| formula | space group | case | method | remark | result | expt. |
|---|---|---|---|---|---|---|
| SrAl2O4 | P21/m | - | SevenNet-0 (machine-learned potential) | - | cell volume per atom 11.4 Å3/atom | SrAl2O4 (P21): volume = 13.71 Å³/atom (diffraction) |
| HgSbAs | R3m | - | GGA-PBEsol | - | bulk modulus B0 28 GPa | - |
| ordered Si0.5Ge0.125Sn0.375 | Pmm2 | - | r2SCAN+SOC | - | cell volume per atom 25.5 Å3/atom | - |
| NbMo3 | P4/mmm | - | r²SCAN | - | bulk modulus B0 248 GPa | - |
| RhNi2Ag3 | P4/mmm | - | HSE | doubtful | heat of formation 0.19 eV/atom | - |
| LaRh2Si2N | I4/mmm | - | GGA-PBEsol | without LO-TO splitting | highest Γ-point phonon frequency 976 cm-1 | - |
| L12 Pt3Al | - | biaxially strained by -1.6% in the (110) plane | CHGNet 0.3.0 (machine-learned potential) | - | energy difference ΔE with respect to the unstrained lattice 3.548 meV atom⁻¹; mean biaxial stress (tension positive) -2.333 GPa | - |
| Cd2MnI5Cl | Cm | under uniaxial strain of +3% in the [100] direction | rVV10 | - | maximum atom-resolved spin moment 4.394 μ_B; energy difference ΔE with respect to the unstrained lattice 2.971 meV atom⁻¹; uniaxial stress σ (positive in tension) 0.907 GPa | - |
| SnSi2 | I-4m2 | - | r²SCAN | - | cell volume per atom 24.6 Å3/atom | - |
| SrSb2SnO6 | R3 | under uniaxial strain of +4.5% in the [0001] direction, other dimensions fixed | GW (G0W0@r2SCAN) | - | theoretical VBM–CBM gap 4.85 eV | - |
| CoCu4Sn | F-43m | - | WC | not the ground state | electronic density of states near the Fermi level (within about 0.2 eV) 0.873 states/eV per atom; spin polarization near the Fermi level -40.63 % | - |
| WRuNi2 | I4/mmm | - | SOGGA | - | heat of formation -0.03 eV/atom | - |